TiMo2Co2Si3 (Cmcm) (at p = 2 GPa) was studied in r2SCAN+rVV10, where its density of states within about 0.4 eV of the Fermi level equals 0.415 states/eV per atom. Within r2SCAN meta-GGA, Al2TeSe (P3m1) (remark: doubtful: it includes the strain energy of another functional's geometry) is found to have a formation energy of -0.62 eV per atom. Within PET-OMat-S (machine-learned potential), RbMg4ScAs4 (P2/m) ((001) plane strained biaxially by +3%) is found to have a volume of 25.2 Å³ per atom. MgCdZn2O4 (P3m1) (+0.75% uniaxial strain along [11-20]) was studied in GGA-PBEsol, where its mean transverse strain equals -0.271 %. Within PET-OMat-S (machine-learned potential), ScBiRu2O6 (P4/mmm) is found to have a volume of 12.2 Å³ per atom. AlGa5N6 (Cm) was studied in GGA-PBE, where its electron effective mass equals 0.18 electron masses. A freestanding sheet of WMoSe4 was studied in GFN1-xTB (tight binding) (remark: without LO-TO splitting), where its highest zone-center phonon equals 308 cm⁻¹. HfTiC2 (C2/m) ((100) plane strained biaxially by +3.6%) was studied in PET-OMAD-S (machine-learned potential), where its volume equals 11.7 Å³ per atom. Within GGA-PBEsol, Cs2AuCl4 (I4/mmm) is found to have a density of states within about 0.2 eV of the Fermi level of 0.316 states/eV per atom. Cd2MnS3 (Imm2) (+1.5% axial strain in the [010] direction) was studied in GGA-PBEsol, where its lattice constant a equals 4.053 Å, its lattice constant b equals 12.28 Å, its lattice constant c equals 5.631 Å, its density equals 4.457 g/cm³, its mean distance to the nearest neighbour equals 2.427 Å and its shortest distance from S to its first shell of neighbours equals 2.375 Å. Within rVV10, AlN (P-6m2) is found to have a volume of 12.9 Å³ per atom. Experiment gives AlN (P63mc) a volume of 10.43 Å³/atom (diffraction). A freestanding sheet of In3SbSe6 was studied in DFT-LDA, where its mean distance to the nearest neighbour equals 2.652 Å, its height between the outermost atoms equals 6.604 Å, its lattice constant a equals 3.926 Å, its lattice constant b equals 6.756 Å and its mean distance from the In site to its 6 nearest neighbours equals 2.774 Å. Within rev-vdW-DF2, SnS (P63mc) is found to have a lowest optical phonon at the zone centre (negative if imaginary) of 39.17 cm⁻¹. Within GGA-PBEsol, Mn2FeNi3 (Pmmm) is found to have a longest distance from Fe to its first shell of neighbours of 2.482 Å. Within GGA-PBEsol, BaAl4 (I4/mmm) (at p = 4 GPa) is found to have a lowest optical phonon at the zone centre (negative if imaginary) of 87.24 cm⁻¹. A freestanding sheet of ZrTiSe4 was studied in HSE03 (remark: doubtful: the step to a band edge, which was taken from another method's bands, may not hold here), where its calculated smallest direct gap equals 0.239 eV. In2GaB2Sb5 (Imm2) was studied in MACE-MPA-0 (machine-learned potential), where its volume equals 26.9 Å³ per atom. Within optB88-vdW, Sn2Se3Te (P3m1) is found to have a density of states within about 0.2 eV of the Fermi level of 0.522 states/eV per atom. HfZr2TiN4 (P2/m) was studied in DFT-LDA, where its density of states within about 0.4 eV of the Fermi level equals 0.365 states/eV per atom. Within MACE-MPA-0 (machine-learned potential), SrAl2HfO6 (Imm2) is found to have a lowest optical phonon at the zone centre (negative if imaginary) of -173.5 cm⁻¹. Lu2ScAlO6 (P4/mmm) was studied in GGA-PBE, where its volume equals 11.3 Å³ per atom. Within GGA-PBEsol, Ge2As2Te5 (P-3m1) (P-3m1 order with 43% unlike pairs) (remark: doubtful: it includes the strain energy of another functional's geometry) is found to have an energy relative to the P-3m1 order with 29% unlike pairs of 2.483 meV/atom. Within HSE06@PBE, InGaSe2 (P3m1) (+3% axial strain in the [11-20] direction) is found to have a calculated smallest direct gap of 0.713 eV. Ba2N (R-3m) (at p = 2 GPa) was studied in rSCAN, where its volume equals 32.6 Å³ per atom. In the lab, Ba2N (R-3m) at ambient pressure shows a volume of 35.03 Å³/atom (293 K, diffraction).